Calculated properties

compound & symmetry & case & observed & functional & remark & result \\
\hline
LiAlPI & R3m & - & - & PBEsol & - & Fermi velocity averaged over the Fermi surface 2.734 10⁵ m/s \\
rhombohedral Cu1 Mn1 & R$\bar{3}$m, No. 166 & - & - & PET-OMat-S (machine-learned potential) & - & formation energy per atom 0.24 eV atom⁻¹ \\
trigonal Ba1 Ge2 Mg1 O8 Sr2 & P$\bar{3}$m1, No. 164 & - & - & SevenNet-0+D3(BJ) (machine-learned potential) & - & bulk modulus 95 GPa \\
monoclinic Ag2 C1 O3 & C2/m, No. 12 & at the lattice parameters of Na$_{2}$CO$_{3}$ & - & PBE & doubtful & one-third of the trace of the high-frequency dielectric tensor 4.489; n$_{avg}$ (long-wavelength limit, mean over directions) 2.119 \\
orthorhombic As1 Ga1 Sc2 Ta2 & F222, No. 22 & - & - & PBE & doubtful & DOS near E$_{F}$ (about ±0.2 eV) 0.379 states/eV per atom \\
InGaAlAs3 & P3m1 & - & - & PBE & - & formation energy per atom -0.34 eV atom⁻¹ \\
orthorhombic O4 Si1 Sn1 & Cmmm, No. 65 & (010) in-plane biaxial strain of +1%, no out-of-plane cell relaxation & - & PBEsol & without LO-TO splitting & highest phonon wavenumber at q = 0 (without LO–TO splitting) 804 1/cm \\
HfSnGe2O8 & I-4 & - & - & PBE & - & density 7.361 g cm⁻³; ⟨d$_{NN}$⟩ 1.862 Å; lattice parameter a 4.889 Å; c-axis length 10.77 Å; average distance from the Sn site to its 8 nearest neighbors 2.223 Å \\
hexagonal Te1 Zn1 & P6$_{3}$mc, No. 186 & at 6 GPa & Te1 Zn1 (F-43m) at ambient pressure: volume 28.22 Å³/atom (diffraction) & PET-MAD-S 1.6+D3(BJ) (machine-learned potential) & - & cell volume per atom 25.4 A^3/atom \\
trigonal As4 Ga1 In3 & P3m1, No. 156 & - & - & PET-OMAD-S (machine-learned potential) & - & formation energy per atom -0.20 eV atom⁻¹ \\
BaPbTi2O6 & Fm-3m & - & - & PBE & - & reciprocal of the direction-averaged inverse hole effective mass 0.849 m_e \\
rhombohedral As1 Hg2 I1 & R3m, No. 160 & - & - & PET-MAD-S 1.6 (machine-learned potential) & - & bulk modulus 27 GPa \\
willemite-II Si$_{3}$N$_{4}$ & - & - & Si3N4 (P63/m): volume 10.39 Å³/atom (150 K, diffraction) & PBEsol & - & cell volume per atom 9.6 A^3/atom \\
Ti2C & R-3m & -1.5% biaxial strain in the (10-10) plane & - & MACE-MPA-0 (machine-learned potential) & - & cell volume per atom 12.9 A^3/atom \\
rhombohedral C1 Cr1 Nb1 Si1 & R3m, No. 160 & (0001) in-plane biaxial strain of -2.4%, no out-of-plane cell relaxation & - & vdW-DF-cx & - & DOS near E$_{F}$ (about ±0.2 eV) 0.918 states/eV per atom; Fermi velocity averaged over the Fermi surface 2.696 10⁵ m/s; maximum local spin moment 0.003 Bohr magnetons \\
Nb1 S2 Te2 W1 & - & 2D sheet & - & PBEsol & - & DOS near E$_{F}$ (about ±0.2 eV) 0.771 states/eV per atom \\